Computed values

## zinc metasilicate (ZnSiO3) (space group R3c, #161)
evGW@r²SCAN results
calculated direct gap Eg,dir: 7.109 eV

## ZrAuGa (space group F-43m)
hybrid DFT (HSE06) results
calculated direct gap Eg,dir: 1.030 eV

## K2NiF4-type Ca2SiO4 (space group I4/mmm)
rev-vdW-DF2 results
calculated direct gap Eg,dir: 5.234 eV

## Mg2Cd2SeTe3 (space group P3m1, #156)
DFT-LDA results
calculated direct gap Eg,dir: 0.984 eV

## ordered Mg0.5Zn0.5O (space group Pmn21, #31), ε_biax = -0.8% in the (001) plane
r²SCAN+D4 results
calculated direct gap Eg,dir: 2.281 eV
experiment: Mg0.5Zn0.5O (alloy, P63mc): band gap = 4.5 eV (film)

## TiSi3C4 (space group Amm2, #38), ε_biax = -2% in the (001) plane
hybrid DFT (HSE06) results
calculated direct gap Eg,dir: 2.509 eV

## Al5C3N (space group P63mc, #186), +1% strain along the [11-20] axis, no transverse cell relaxation
hybrid DFT (HSE06) results
calculated direct gap Eg,dir: 2.544 eV

## AlGaMgSeS2Te (space group P1, #1), ε_biax = +1.6% in the (001) plane
hybrid DFT (HSE06) results
calculated direct gap Eg,dir: 2.986 eV
strain-induced change in total energy: 1.799 meV/atom
direction-averaged in-plane stress σip (positive for tension): 0.691 GPa

## BiLaRb2S4 (space group P2/m, #10)
hybrid DFT (HSE06) results
calculated direct gap Eg,dir: 2.902 eV
reciprocal of the direction-averaged inverse hole effective mass: 0.664 m_0

## 8H-zinc sulfide (space group P63mc, #186), ε_biax = -3.6% in the (10-10) plane
HISS results
calculated direct gap Eg,dir: 3.996 eV
strain-induced change in total energy: 24.06 meV/atom
direction-averaged in-plane stress σip (positive for tension): -5.567 GPa
experiment: unstrained ZnS (8H, P63mc): band gap = 3.83 eV

## CdAg2SiSe2Te2 (space group Fmm2, #42)
HISS results
calculated direct gap Eg,dir: 1.343 eV

## Au2AsPO8 (space group C2, #5)
hybrid DFT (HSE06) results
calculated direct gap Eg,dir: 3.622 eV

## c-Zr3N4 (space group I-43d), +2% biaxial strain in the (001) plane, other dimensions held
DFT-LDA results
calculated direct gap Eg,dir: 0.624 eV
experiment: unstrained Zr3N4 (cubic Th3P4 type, I-43d): band gap = 1.6 eV (direct; spectroscopy combined with theory, soft X-ray spectroscopy)

## CoLaPoO6 (space group P312, #149)
DFT (PBEsol) results
calculated direct gap Eg,dir: 0.920 eV

## hexagonal perovskite barium nickelate, ε_biax = +0.75% in the (10-10) plane
hybrid DFT (HSE06) results
calculated direct gap Eg,dir: 3.194 eV

## magnesium sulfide (MgS) (space group P63mc, #186), initially P63mc
DD-RSH-CAM results
calculated direct gap Eg,dir: 5.373 eV

## InAl3BiAs3 (space group Pm)
DFT (r2SCAN) results
calculated direct gap Eg,dir: 0.553 eV

## ordered Al0.5Sc0.5N (space group C2/m, #12), ε_biax = -3% in the (100) plane
hybrid DFT (HSE06) results
calculated direct gap Eg,dir: 2.215 eV

## PbZnF6 (space group R-3, #148)
GW (G0W0@HSE06) results
calculated direct gap Eg,dir: 4.215 eV

## wurtzite BeSe (space group P63mc)
TASK results
calculated direct gap Eg,dir: 5.560 eV
experiment: BeSe (zincblende, F-43m): smallest direct gap = 5.5 eV (direct gap at zone centre)

## ScIn2S4Br (space group C2/m), on the lattice of ScBi2S4Br
hybrid DFT (HSE06) results
calculated direct gap Eg,dir: 1.274 eV

## Cu2AgAsSe4 (space group I-42m, #121), at the lattice parameters of AgCu2AsS4
hybrid DFT (HSE06) results
calculated direct gap Eg,dir: 0.916 eV

## tetragonal lead titanate
QSGW results
calculated direct gap Eg,dir: 4.785 eV

## Zn2Cd3SeSTe3 (space group Cm, #8)
DFT (PBEsol) results
calculated direct gap Eg,dir: 0.526 eV

## AlGaBP3 (space group Imm2, #44)
DFT (r2SCAN) results
calculated direct gap Eg,dir: 1.096 eV

## CdCu2SiSeTe3 (space group Cm, #8), -3% strain along the [100] axis, no transverse cell relaxation
DFT (PBEsol) results
calculated direct gap Eg,dir: 0.403 eV

## GaInSc2N4 (space group Cmmm, #65), ε_biax = +3.6% in the (100) plane
hybrid DFT (HSE06) results
calculated direct gap Eg,dir: 0.973 eV

## V2MgS6 (space group C2/m, #12)
B1WC results
calculated direct gap Eg,dir: 1.702 eV

## Zn2Mg2S3Se (space group Pm, #6)
PBEsol+D3(BJ) results
calculated direct gap Eg,dir: 2.318 eV

## Al4TeSe2S (space group Pm, #6)
M06 results
calculated direct gap Eg,dir: 2.623 eV

## Sr3AsBr3 (space group Pm-3m, #221)
DD-r²SCANH results
calculated direct gap Eg,dir: 2.929 eV

## Al2GaScN4 (space group Cm, #8), -3% strain along the [001] axis, no transverse cell relaxation
hybrid DFT (HSE06) results
calculated direct gap Eg,dir: 4.886 eV